Simulation summary

Crystal	Symmetry	Functional	Mean atomic volume [Å³ per atom]	lab value
EuAuSb	P6_3/mmc	r²SCAN+D3	26	volume 26.70 Å³/atom (diffraction)
PbCl2-type ThS2	-	HSE06+D3	21	volume 22.29 Å³/atom (diffraction)
Heusler Rh2MnSn	Fm-3m	PET-OMATPES (a learned potential that was trained on r²SCAN), at its own relaxed structure and not DFT's	15	volume 15.27 Å³/atom (diffraction)
K3B6O10Br	R3m	optB86b-vdW	13	volume 13.12 Å³/atom (296 K, diffraction)
cubic Laves phase ZrMo2	-	HSE	18	volume 18.15 Å³/atom (diffraction)
phenacite-type Li2WO4	-	B3LYP	14	volume 13.61 Å³/atom (diffraction)
cementite (Fe3C)	Pnma	rVV10	10	volume 9.66 Å³/atom (60 K, diffraction)
chalcopyrite AgGaSe2	I-42d	revPBE+D3	24	volume 24.26 Å³/atom (diffraction)